According to DFT-r2SCAN, Bi2CaBa2 (Pnma, No. 62) has an atomic volume of 43.1 Å3/atom.

According to DFT-r2SCAN, Sn4Pt (Ccce, No. 68) has an atomic volume of 23.9 Å3/atom. Experimentally, it has a volume of 23.39 Å³/atom (diffraction).

According to r2SCANh, Mn3TeO6 (R-3, No. 148) has an atomic volume of 12.0 Å3/atom. In the lab, it shows a volume of 12.11 Å³/atom (293 K, diffraction).

At the DFT-r2SCAN level, IrFe7 (Im-3m, No. 229) shows an atomic volume of 12.2 Å3/atom.

At the r2SCAN0 level, Ba2CrO5 (C2/m) shows an atomic volume of 18.0 Å3/atom.

According to r2SCAN+rVV10, Sc5Sb4Se (R-3m, No. 166) has an atomic volume of 24.1 Å3/atom.

At the DFT-r2SCAN level, Pt2NiFe (P4/mmm, No. 123) shows an atomic volume of 13.5 Å3/atom.

At the DFT-r2SCAN level, Al8Mn4Y (I4/mmm, No. 139) shows an atomic volume of 15.5 Å3/atom.

At the DFT-HSE06 level, In2C3N6 (R-3c, No. 167) shows an atomic volume of 14.2 Å3/atom.

At the DFT-r2SCAN level, macedonite (TiPbO3) shows an atomic volume of 13.2 Å3/atom. Measurements on it find a volume of 12.66 Å³/atom (90 K, diffraction).

According to PBE0, SnZrO4 (Cmmm, No. 65) has an atomic volume of 12.4 Å3/atom.

At the DFT-r2SCAN level, beta-AlNi shows an atomic volume of 11.7 Å3/atom. In experiments on it, the volume is 11.96 Å³/atom (diffraction).